Computed values

rVV10 predicts that C7H7NO2S4 (space group P21/c) has an electron effective mass of 3.43 electron masses. HSE gives intermetallic VCu8 (space group I4/mmm) (+4.5% axial strain along [001] at fixed cross-section) (remark: not the ground state) a density of states within about 0.2 eV of the Fermi level of 0.275 states/eV per atom, a spin polarisation near the Fermi level of 6.34 % and a largest spin moment on one atom of 2.369 μB. GGA-PBEsol predicts that Ti2FeCo2 (space group Immm) has a magnetic moment of 0.27 μB per atom. GGA-PBEsol gives SrCaFeGeO6 (space group I-4m2) a volume of 10.8 Å³ per atom. rMS-RPBEl gives tungsten (space group I4/mmm) a volume of 16.2 Å³ per atom. In experiments on W (Im-3m), the volume is 15.85 Å³/atom (diffraction). SevenNet-l3i5 (machine-learned potential) gives BaSrCu2Se2F2 (space group P4mm) an elastic constant C44 of 14.36 GPa, a Poisson's ratio (Hill average) of 0.354, a longitudinal speed of sound in a polycrystal of 3.816 km/s, a transverse speed of sound in a polycrystal of 1.812 km/s and an elastic Debye temperature of 224.3 K. TM predicts that cadmium aluminate (space group P-42m) has a formation energy of -2.38 eV per atom. As measured, CdAl2O4 (phase not stated) has a formation enthalpy of -458.8 kcal/mol, or -2.842 eV/atom (298 K). HSE predicts that rhombohedral boron nitride (+3% shear, axes [1-100] and [11-20]) (remark: doubtful) has a hole mass (harmonic mean over directions) of 0.882 m_e. r²SCAN gives the tantalum vanadium boride Ta4VB6 (space group Cmmm) a volume of 10.4 Å³ per atom. r²SCAN predicts that intermetallic BaYCu2Ga2 (space group P-3m1) (uniaxially strained by +2.4% along [1-100]) has a density of states within about 0.2 eV of the Fermi level of 0.608 states/eV per atom, an energy relative to the unstrained cell of 2.799 meV/atom and a uniaxial stress, positive in tension of 1.634 GPa. GGA-PBEsol gives the aluminum bismuth sulfide AlBiS (space group Pnma) a formation energy of -0.52 eV per atom. GGA-PBEsol gives NbMo2Si3C6 (space group P3m1) a volume of 11.6 Å³ per atom.